Calculated properties

a (111)-oriented delta′-Al$_{3}$Li surface (space group Pm$\bar{3}$m) (film 4.6 angstroms in thickness) was studied in GGA-PBE (remark: doubtful), where its mean density of states in a window of roughly ±0.2 eV centred on E$_{F}$ equals 0.432 states/eV per atom.
MnHgO$_{3}$ (space group Pm$\bar{3}$m) was studied in r²SCAN, where its bulk modulus B$_{0}$ equals 202 GPa.
The neutral point defect $\mathrm{V_{Cr}}$ in CrPS$_{4}$ (space group C2/m) (36-site supercell, all Δμ = 0 relative to the elemental phases) was studied in r²SCAN+rVV10, where its formation energy E$_{f}$ equals 5.11 eV.
The point defect $\mathrm{F_{O}}$ (next to 2 Ru and 1 W) in RuWO$_{4}$ (space group P$\bar{4}$2$_{1}$m) (1-in-16 replacement) was studied in LDA, where its mean density of states in a window of roughly ±0.4 eV centred on E$_{F}$ equals 0.336 states/eV per atom.
A (0001) slab of CuAg$_{2}$ (around 13 Å thick, {111} surface in the parent cubic setting, substitutional Au on the outermost Ag sites) was studied in r²SCAN (remark: doubtful: the k-mesh, or the interpolation on it, may be too coarse), where its work function equals 4.78 eV.
Within PBE+D3(BJ), a 2D form of MoNbSe$_{4}$ (space group Pmmn) (number of layers: 4) is found to have a mean density of states in a window of roughly ±0.2 eV centred on E$_{F}$ of 0.588 states/eV per atom.
a (0001)-oriented A-Gd$_{2}$O$_{3}$ surface (film 11.7 angstroms in thickness) was studied in r²SCAN, where its largest atomic spin magnetic moment equals 6.835 μB.
The neutral point defect $\mathrm{Se_{S}}$ in Ga$_{4}$Se$_{3}$S (space group P3m1) (32-site supercell, all Δμ = 0 relative to the elemental phases) was studied in PBE+D3(BJ), where its formation energy E$_{f}$ equals 0.26 eV.
Within PBE+D3, a (100)-oriented BiLaOSe$_{2}$ surface (space group P4/nmm) (film 4.1 angstroms in thickness) is found to have an electron affinity χ of 4.27 eV.
Within r²SCAN, InAgLi$_{2}$ (space group F$\bar{4}$3m) is found to have an a-axis lattice constant of 6.535 Å. When it is measured, a = 6.572 Å (diffraction).
Within r²SCAN, a (110)-oriented Nb$_{3}$Ta$_{2}$CN$_{4}$ surface (space group I4/mmm) (film 8.8 angstroms in thickness) is found to have a mean density of states in a window of roughly ±0.2 eV centred on E$_{F}$ of 0.438 states/eV per atom.
A neutral copper-on-silver antisite defect (Cu_Ag) in CuAgAs2S2 (space group #31) (24-atom supercell) was studied in GGA-PBE, where its mean density of states in a window of roughly ±0.4 eV centred on E$_{F}$ equals 0.097 states/eV per atom.
Within r²SCAN, SnMg$_{4}$GeSi$_{2}$N$_{8}$ (space group P1) is found to have a Sn–neighbour distance averaged over the 4 closest atoms of 2.043 Å.
The (100) surface of PtPdSi2 (space group Pmn21) (3.6 Å film) was studied in GGA-PBE, where its work function equals 4.92 eV.
W2HfMoSe8 (space group P1) was studied in r²SCAN+D3(BJ), where its formation energy equals -0.75 eV atom⁻¹.
Within PBE+D3(BJ), a sheet of Hf3Zr2S10 (space group C2/m) (1 layer) is found to have an ionization potential of 6.35 eV.
InScO3 (space group R32) was studied in SevenNet-l3i5 (machine-learned potential), where its formation energy equals -2.53 eV atom⁻¹.
MoWSe$_{4}$ (space group P$\bar{6}$m2) was studied in PBE0, where its calculated largest eigenvalue gap in the neighborhood of the Fermi level equals 2.127 eV and its calculated ε(lowest unoccupied) − ε(highest occupied) equals 2.127 eV. As measured, Mo0.5W0.5Se2 (monolayer, P63/mmc) has an optical gap of 1.63 eV (monolayer, 12 K, photoluminescence).
Within r²SCAN, a (100) slab of PbSnBa$_{2}$O$_{6}$ (thickness ≈ 9 Å) is found to have an electron affinity χ of 5.24 eV.
Within HSE06@PBE, the (100) surface of In3P2As (space group I-4m2) (8.5 Å film) is found to have a calculated lowest direct bandgap of 1.589 eV.
Within GGA-PBE, Cd$_{3}$F$_{2}$Br$_{2}$Cl$_{2}$ (space group Fmmm) is found to have a formation energy of -1.33 eV atom⁻¹.
A 2D form of Bi$_{2}$S$_{3}$ (space group R$\bar{3}$m) (layer count 1) was studied in rev-vdW-DF2, where its ionization potential equals 6.61 eV.
Within GGA-PBE, Pd (space group Fm-3m) is found to have a mean density of states in a window of roughly ±0.2 eV centred on E$_{F}$ of 2.261 states/eV per atom and a mean carrier speed at the Fermi energy of 2.750 10⁵ m/s.
The (010) surface of ZrTiSi2 (space group Pmc21) (15.4 Å film) was studied in r²SCAN, where its surface energy equals 2.41 J/m^2.